First-principles data

cubic SrTe in F-43m was studied in r²SCAN, where its calculated smallest direct gap equals 3.356 eV. Measurements on SrTe (Fm-3m) find a smallest direct gap of 3.6 eV (optical spectroscopy).